In₂N₄ScY [C2/m] was studied in HSE, where its theoretical energy band gap equals 2.8 eV.
A sheet of HfSnTe3S [Pm] (1 layer) was studied in PBE+D3(BJ), where its theoretical energy band gap equals 0.0 eV.
Within HSE, ordered Zr₀.₅Ti₀.₅O₂ [P2₁2₁2] is found to have a theoretical energy band gap of 4.2 eV. As measured, Zr0.5Ti0.5O2 (alloy, Pbcn) has a band gap of 3.65 eV (diffuse reflectance at room temperature).
The (100) surface of HfO2 [Pca21] (10.4 Å film) was studied in GGA-PBEsol, where its theoretical energy band gap equals 4.1 eV. In the lab, bulk HfO2 (phase not stated) shows a band gap of 5.68 eV (approximate value).
The (001) surface of SnSiO4 [P-421m] (11.9 Å film) was studied in GGA-PBE, where its theoretical energy band gap equals 0.0 eV.
the PdSi₂Ti (010) surface [P2₁/m] (7.0 Å slab) was studied in WC, where its theoretical energy band gap equals 0.0 eV.
AuZn [R3̄m] was studied in AM05, where its theoretical energy band gap equals 0.0 eV. As measured, AuZn (CsCl type, Pm-3m) has a band gap of 0 eV (a metal, no gap).
the Al₂InO₆Sc (001) surface [P2₁/c] (10.3 Å slab) was studied in PBEsol0, where its theoretical energy band gap equals 4.0 eV.
the Hg₂MgS₂Se (112̄0) surface [P3m1] (8.4 Å slab) was studied in GGA-PBEsol, where its theoretical energy band gap equals 1.2 eV.
Within HSE06@PBE, the (11-20) surface of Al3As2Sb [P3m1] (6.3 Å film) is found to have a theoretical energy band gap of 0.7 eV.
Within HSE06@PBE, a sheet of BiSbS3 [Pnma] (2 layers) is found to have a theoretical energy band gap of 1.9 eV.
Within HSE06@PBE, an ultrathin sheet of 4H-plumbous iodide (1 monolayer) is found to have a theoretical energy band gap of 3.3 eV. As measured, PbI2 (P63mc) has an optical gap of 2.58 eV (nanostructure, 3 layers, 3 nm, 4 K, exciton photoluminescence peak wavelength).
Within LDA (VWN), C [Fmmm] is found to have a theoretical energy band gap of 0.0 eV. When C (diamond, Fd-3m) is measured, the band gap is 5.5 eV (300 K).
the CaSiSr (010) surface [Pnma] (9.8 Å slab) was studied in DFT-LDA, where its theoretical energy band gap equals 0.3 eV.
A sheet of GaSe was studied in DFT-LDA, where its theoretical energy band gap equals 2.1 eV.
the As₄Ca₃In₂ (001) surface [Pnnm] (8.7 Å slab) was studied in HSE06@PBE, where its theoretical energy band gap equals 0.9 eV.
Within HSE, a (110) film of PbS (about 8 Å thick) is found to have a theoretical energy band gap of 1.9 eV.
the AlAsPTl (112̄0) surface [P3m1] (4.1 Å slab) was studied in optB86b-vdW, where its theoretical energy band gap equals 1.6 eV.
Within r²SCAN, the (010) surface of W3SiGe5 [Fmm2] (14.1 Å film) is found to have a theoretical energy band gap of 0.0 eV.
Within TPSS, TiW [Pm3̄m] is found to have a theoretical energy band gap of 0.0 eV.
Within HSEsol, the B1 magnesium monoxide (110) surface (9.0 Å slab) is found to have a theoretical energy band gap of 3.4 eV. Experimentally, bulk MgO (magnesia, Fm-3m) has a band gap of 7.8 eV.
the N₃TiZr₂ (110) surface [I4/mmm] (6.8 Å slab) was studied in GGA-PBE, where its theoretical energy band gap equals 0.0 eV.
Within LDA+U, lead zirconate titanate 50/50 [P4mm] is found to have a theoretical energy band gap of 2.4 eV.
the AlGaIn₂N₄ (010) surface [Cm] (8.4 Å slab) was studied in GGA-PBE, where its theoretical energy band gap equals 0.8 eV.